DFT results

tetragonal In$_5$CoLa (space group P4/mmm)
functional: r²SCAN
mean atomic volume: 23 Å³/atom

trigonal Zn$_3$Hg$_3$SSe$_5$ (space group P3m1), +2.4% isotropic strain within the (0001) plane
functional: r²SCAN
mean atomic volume: 26 Å³/atom

orthorhombic ordered HgS$_{0.5}$Te$_{0.5}$ (space group Pmc2$_1$)
functional: AM05
mean atomic volume: 30 Å³/atom

triclinic GaAlZn$_2$Ag$_2$Se$_6$ (space group P1)
functional: HSE06
mean atomic volume: 24 Å³/atom

monoclinic CuPtW$_2$Mo$_3$Ti (space group Pm)
functional: GGA-PBEsol
mean atomic volume: 15 Å³/atom

trigonal GaIn$_7$Se$_4$S$_4$ (space group P3m1), at 0.5 GPa
functional: HSE06+D3
mean atomic volume: 27 Å³/atom

orthorhombic PdCd$_2$Ba (space group Cmcm)
functional: r²SCAN
mean atomic volume: 26 Å³/atom

monoclinic IrFe$_2$ (space group C2/m)
functional: GGA-PBEsol
mean atomic volume: 12 Å³/atom

rhombohedral MoV$_3$Nb$_2$ (space group R$\bar{3}$m), -2% isotropic strain within the (0001) plane
functional: mBEEF
mean atomic volume: 15 Å³/atom

rock-salt HgS (space group Fm-3m)
functional: HSE06
mean atomic volume: 21 Å³/atom
measured: HgS (F-43m): volume = 25.05 Å³/atom (diffraction)

beta-WB (space group Cmcm), -1.6% uniaxial strain along [010]
functional: HISS+SOC
mean atomic volume: 10 Å³/atom
measured: unstrained WB (I41/amd): volume = 10.27 Å³/atom (diffraction)

orthorhombic InScTe$_3$ (space group Cmc2$_1$), uniaxially strained by -3% along [100]
functional: r2SCAN+D3(BJ)
mean atomic volume: 33 Å³/atom

hexagonal Ga$_2$Sc (space group P6/mmm)
functional: r²SCAN
mean atomic volume: 18 Å³/atom
measured: Ga2Sc (Imma): volume = 18.06 Å³/atom (diffraction)

rhombohedral Ga$_4$InPAs$_4$ (space group R3m), at 6 GPa
functional: GGA-PBEsol
mean atomic volume: 22 Å³/atom

tetragonal CO$_2$ (space group P4$_2$/mnm)
functional: HSE06+D3
remark: doubtful: two programs disagree under rVV10
mean atomic volume: 15 Å³/atom
measured: CO2 (Pa-3): volume = 14.82 Å³/atom (150 K, diffraction)

triclinic Al$_4$Ag$_5$ (space group P$\bar{1}$), uniaxially strained by -0.75% along [001]
functional: GGA-PBEsol
mean atomic volume: 16 Å³/atom